Calculated properties

We ran MACE-MPA-0 (machine-learned potential) on CsTi<sub>2</sub>P<sub>2</sub> (cesium titanium phosphide) (No. 139) and found that its modulus of rigidity (Hill average) is 17.26 GPa, its VRH Young's modulus is 43.99 GPa, its c<sub>11</sub> is 50.52 GPa, its c<sub>12</sub> is 27.84 GPa, its c<sub>13</sub> is 17.01 GPa and its c<sub>33</sub> is 67.81 GPa. We ran r2SCAN on KAlRu<sub>2</sub>O<sub>6</sub> (potassium aluminum ruthenium oxide) (No. 44) (biaxially strained by -1% in the (001) plane) (remark: doubtful: the average over energy may be far from the value at the Fermi level itself, and can even change the other way) and found that its DOS within ~0.2 eV of E<sub>F</sub> is 0.570 states/eV per atom. We ran HSE06 on a 2D sheet of ordered GaTe<sub>0.5</sub>Se<sub>0.5</sub> (biaxially strained in plane by +2%) and found that its theoretical lowest direct band-gap energy E<sub>dir</sub> is 2.071 eV. When Sr<sub>5</sub>V<sub>2</sub>Mn<sub>3</sub>O<sub>15</sub> (strontium vanadium manganese oxide) (No. 1) is calculated with r2SCAN, the magnetic moment per atom is 0.04 μ_B/atom. When NiCoB<sub>2</sub> (nickel cobalt boride) (No. 31) is calculated with PBEsol, the atomic volume is 7.7 Å³/atom. When Ba<sub>2</sub>PbSnO<sub>6</sub> (barium lead tin oxide) (No. 123) is calculated with PBE (remark: doubtful), the DOS within ~0.2 eV of E<sub>F</sub> is 0.041 states/eV per atom. When NaAg2SbS4 (I-42m) is calculated with PET-OMAD-S (machine-learned potential), the modulus of rigidity (Hill average) is 8.13 GPa, the VRH Young's modulus is 22.81 GPa, the c<sub>11</sub> is 55.65 GPa, the c<sub>12</sub> is 40.90 GPa, the c<sub>13</sub> is 37.78 GPa and the c<sub>33</sub> is 36.73 GPa. We ran GFN1-xTB (tight binding) on Ge<sub>6</sub>Si<sub>5</sub>Sn (No. 6) (under uniaxial strain of -0.8% in the [100] direction) and found that its reciprocal of the direction-averaged inverse hole effective mass is 0.164 m_0, its E<sub>strain</sub> is 0.450 meV atom⁻¹ and its longitudinal stress in uniaxial tension (+) or compression (−) is -0.751 GPa. We ran PBE on HfZrCN (P4/mmm) and found that its lowest Γ-point phonon frequency excluding acoustic modes (imaginary reported as negative) is 187.7 cm^-1. When TiCoGe (titanium cobalt germanide) (No. 189) is calculated with AM05, the magnetic moment per atom is 0.00 μ_B/atom. We ran PBEsol on FeCo2Pd (P4/mmm) (on the lattice of FeCo2Ni) and found that its mean nearest-neighbour distance is 2.459 angstrom and its average Pd-site bond length (12 nearest neighbors) is 2.465 angstrom. When As<sub>3</sub>GaIn<sub>3</sub>P (No. 6) (biaxially strained by -2.4% in the (100) plane) is calculated with PBEsol, the unit-cell parameter a is 6.083 angstrom, the b-axis lattice constant is 4.089 angstrom, the c lattice constant is 16.37 angstrom, the density is 5.463 g/cm3, the mean nearest-neighbour distance is 2.497 angstrom and the minimum first-shell distance around In is 2.512 angstrom. When ordered AlP<sub>0.75</sub>As<sub>0.25</sub> (No. 38) is calculated with r2SCAN (remark: doubtful: it includes the strain energy of another functional's geometry), the formation energy from the elements is -0.72 eV per atom. When SnWO<sub>5</sub> (tin tungsten oxide) (No. 31) (biaxially strained by -3% in the (010) plane) is calculated with r2SCAN, the maximum first-shell bond length around tin is 2.000 angstrom and the out-of-plane strain normal to (010) is 1.222 %. We ran PET-OMat-S (machine-learned potential) on IrCo<sub>2</sub>Si<sub>6</sub> (iridium cobalt silicide) (No. 71) and found that its atomic volume is 13.8 Å³/atom. When ordered HgSe<sub>0.5</sub>Te<sub>0.5</sub> (No. 166) (at 1.5 gigapascals) is calculated with PBE, the atomic volume is 26.0 Å³/atom. We ran PBEsol on YFe<sub>2</sub> intermetallic (No. 194) (spin-restricted) and found that its DOS within ~0.4 eV of E<sub>F</sub> is 1.706 states/eV per atom and its ΔE relative to the FM-initialized calculation is 147.6 meV per Fe atom. We ran BLYP on Co<sub>2</sub>OS (No. 187) and found that its lowest Γ-point phonon frequency excluding acoustic modes (imaginary reported as negative) is 125.9 cm^-1. When InGa<sub>2</sub>As<sub>3</sub> (indium gallium arsenide) (No. 119) (biaxially strained by +1.2% in the (001) plane) is calculated with GFN1-xTB (tight binding), the lowest Γ-point phonon frequency excluding acoustic modes (imaginary reported as negative) is 37.09 cm^-1. When SrCo2 (Fd-3m) (on the lattice of SrRh2) is calculated with PBEsol, the lowest Γ-point phonon frequency excluding acoustic modes (imaginary reported as negative) is -74.79 cm^-1. When ordered Zr<sub>0.25</sub>Ti<sub>0.75</sub>N (No. 123) is calculated with PBE, the atomic volume is 10.4 Å³/atom. We ran rev-vdW-DF2 on PdSSe (No. 29) (+2% biaxial (001) strain at constant perpendicular cell length) (remark: doubtful) and found that its DOS within ~0.4 eV of E<sub>F</sub> is 0.233 states/eV per atom. When Ga<sub>2</sub>AlN<sub>3</sub> (gallium aluminum nitride) (No. 186) is calculated with PBEsol, the modulus of rigidity (Hill average) is 110.4 GPa, the VRH Young's modulus is 278.2 GPa, the c<sub>11</sub> is 355.4 GPa, the c<sub>12</sub> is 131.0 GPa and the c<sub>13</sub> is 96.34 GPa. When RuCo<sub>2</sub>PtSi<sub>8</sub> (ruthenium cobalt platinum silicide) (No. 160) (biaxially strained by -3% in the (0001) plane) is calculated with PBE, the unit-cell parameter a is 3.744 angstrom, the c lattice constant is 41.44 angstrom, the density is 6.326 g/cm3, the mean nearest-neighbour distance is 2.333 angstrom, the minimum first-shell distance around Co is 2.250 angstrom and the maximum first-shell bond length around cobalt is 2.362 angstrom. When O<sub>12</sub>Sb<sub>4</sub>Si<sub>3</sub> (No. 220) is calculated with MACE-MPA-0 (machine-learned potential), the modulus of rigidity (Hill average) is 38.94 GPa, the VRH Young's modulus is 84.10 GPa, the c<sub>11</sub> is 79.83 GPa, the c<sub>12</sub> is 10.14 GPa, the c<sub>44</sub> is 41.94 GPa and the polycrystalline Poisson's ratio ν (Hill average) is 0.080. We ran LDA on KTlCr<sub>2</sub>F<sub>6</sub> (potassium thallium chromium fluoride) (No. 225) (biaxially strained by +2% in the (001) plane) and found that its theoretical band-gap energy is 0.00 eV. We ran r2SCAN on In5Ga2P4As3 (R3m) (remark: doubtful: it includes the strain energy of another functional's geometry) and found that its formation energy from the elements is -0.36 eV per atom. We ran PBE on Rh<sub>3</sub>Cu<sub>3</sub>Ni<sub>2</sub> intermetallic (No. 166) and found that its magnetic moment per atom is 0.28 μ_B/atom. We ran SevenNet-0 (machine-learned potential) on HgTe (mercury telluride) (No. 154) (+1% biaxial (0001) strain at constant perpendicular cell length) and found that its E<sub>strain</sub> is 0.843 meV atom⁻¹ and its average of the two in-plane principal stresses (tension taken as positive) is 0.383 GPa. When Ge<sub>9</sub>Si<sub>2</sub>Sn (No. 8) ([010] axis strained by +4.5%, remaining dimensions unchanged) is calculated with optB88-vdW, the E<sub>strain</sub> is 16.63 meV atom⁻¹ and the longitudinal stress in uniaxial tension (+) or compression (−) is 4.563 GPa. We ran HSE06@PBE on CaMg<sub>2</sub>Bi<sub>2</sub> intermetallic (No. 164) (+1% biaxial (0001) strain at constant perpendicular cell length) and found that its theoretical lowest direct band-gap energy E<sub>dir</sub> is 1.028 eV. Measurements on unstrained CaO3Ti (Pnma) find a volume of 11.18 Å³/atom (diffraction). We ran PBEsol on orthorhombic CaO<sub>3</sub>Ti (No. 62) (under uniaxial strain of -0.5% in the [001] direction) and found that its atomic volume is 11.0 Å³/atom.